Computed values

* NbF5 in C2/m: r2SCAN-L a 9.606 Å, lattice constant b 14.479 Å, c lattice constant 5.041 Å, unit-cell angle β 97.56 °; vs lab value: a = 9.627, b = 14.456, c = 5.128 Å (293 K, powder XRD, on the paper's own axes)
* CsCl-type AlRu: revPBE magnetic moment per atom 0.0 Bohr magnetons per atom
* CaTi2O4-type Cr2MgO4: DFT (PBEsol) single-crystal elastic constant C33 382 GPa, single-crystal elastic constant C44 120 GPa, single-crystal elastic constant C66 128 GPa
* KI in Fm-3m: vdW-DF3-opt2 zone-center transverse-optic mode frequency ω_TO 109 cm-1; vs lab value: zone-centre TO phonon 101 cm⁻¹ (table mostly at 300 K)
* alpha-GeSe in Pnma, on the r2SCAN+rVV10 structure: QSGW with the vertex calculated VBM–CBM gap 1.6 eV; vs lab value: band gap 1.2 eV (optical)
* NaClO3 in P2_13: r2SCAN+rVV10 static ε_r 5; vs lab value: static permittivity 5.28
* Yb2Ti2O7 in Fd-3m: MS2 a 10.026 Å; vs lab value: a = 10.003 Å (cubic pyrochlore, 15 K, neutron powder diffraction)
* In3Gd in Pm-3m: r2SCAN0 (remark: in its own antiferromagnetic order) magnetic moment per atom 0.0 Bohr magnetons per atom
* Li2In2GeS6 in Cc: PBE+D3 a 12.150 Å, lattice constant b 7.006 Å, c lattice constant 12.137 Å, unit-cell angle β 110.63 °; vs lab value: a = 12.165, b = 7.084, c = 12.131 Å (single crystal, 296 K, single-crystal diffraction, on the paper's own axes)
* szomolnokite (FeSO4·H2O) in C2/c: r2SCAN+D3 (remark: D3 may have made this false) compression modulus 55 GPa; vs lab value: bulk modulus 45.2 GPa (high-pressure XRD)
* wakefieldite (VYO4): r2SCAN meta-GGA (remark: of the electrons alone, at long wavelengths) Δn 0.188; vs lab value: size of the birefringence 0.23 (tetragonal, single crystal, at 589 nm)
* otavite (CdCO3): PBEsol, Reuss's bound, as under hydrostatic pressure compression modulus 96 GPa; vs lab value: bulk modulus 97 GPa
* InP: RPBE isotropic shear modulus 30.6 GPa, isotropic Young's modulus 77.2 GPa, ν (polycrystalline) 0.263, single-crystal elastic constant C11 81.5 GPa, single-crystal elastic constant C12 40.8 GPa, single-crystal elastic constant C13 40.8 GPa; vs lab value: shear modulus 34 GPa, Young's modulus 89 GPa, Poisson's ratio 0.36, C11 101.1 GPa (298 K), C12 57.6 GPa (cubic ZnS structure)
* ZnYCsSe3 in Cmcm, geometry: r2SCAN-rVV10: r2SCAN0 calculated VBM–CBM gap 4.0 eV; vs lab value: band gap 2.29 eV ((001) face, optical)
* K2SiO3 in P2_1/c: PBE0 (remark: it relaxed far from the starting structure) calculated VBM–CBM gap 6.2 eV
* huntite-type GdFe3B4O12: r2SCAN meta-GGA cohesion energy 6.22 eV atom⁻¹
* TaCaO2N in Pmc2_1: HSE06, corrected for spin-orbit coupling calculated VBM–CBM gap 2.7 eV; vs lab value: TaCaO2N (Pnma): optical gap 2.4 eV (powder, diffuse reflectance onset)
* sillenite-type Bi12GeO20: r2SCANh high-frequency dielectric constant 5.36
* orpiment (As2S3): vdW-DF3-opt2 enthalpy of formation -0.2 eV atom⁻¹; vs lab value: formation enthalpy -83 kJ/mol (orpiment, single crystal, 298 K)
* FePS3 in C2/m, geometry: r2SCAN-rVV10: CAM-B3LYP calculated E_g^dir 5.65 eV
* tetragonal KO2 in I4/mmm: r2SCAN meta-GGA spin moment at the O site 0.33 μB
* rutile CoF2: optB86b-vdW compression modulus 111 GPa; vs lab value: bulk modulus 102 GPa
* strontiofluorite (SrF2), r2SCAN-optimized structure: HISS calculated VBM–CBM gap 10.2 eV
* TaTlS3 in Pnma: PBE0 enthalpy of formation -0.9 eV atom⁻¹
* La5Ge3 in P6_3/mcm: vdW-DF2 a 9.219 Å, c lattice constant 7.183 Å; vs lab value: a = 8.96, c = 6.8 Å (hexagonal)
* chalcopyrite CdSnAs2 in I-42d: HSE06, corrected for spin-orbit coupling enthalpy of formation -0.2 eV atom⁻¹; vs lab value: formation enthalpy -60.7 kJ/mol
* calcite CaCO3: DFT (PBE) single-crystal elastic constant C33 82.5 GPa, single-crystal elastic constant C44 31.5 GPa, single-crystal elastic constant C66 43.7 GPa; vs lab value: C33 85.3 GPa (calcite, single crystal), C44 32.7 GPa (calcite, single crystal, 298 K), C66 46 GPa (Brillouin scattering)
* Mn2SiO4 in Pnma: PET-OMATPES (a learned potential that was trained on r2SCAN), at its own relaxed structure and not DFT's enthalpy of formation -2.4 eV atom⁻¹; vs lab value: formation enthalpy -1730.5 kJ/mol (298 K)
* half-Heusler SnCoTi: LAK a 6.079 Å; vs lab value: a = 5.997 Å (diffraction)
* SbF3 in Ama2: HSE06 hybrid DFT a 7.166 Å, lattice constant b 7.742 Å, c lattice constant 5.151 Å; vs lab value: a = 7.26, b = 7.46, c = 4.95 Å (diffraction, on the paper's own axes)
* Ni3Si in Pm-3m: revPBE+D3 V/N 10 Å³/atom
* B2 IrSc: optB86b-vdW magnetic moment per atom 0.0 Bohr magnetons per atom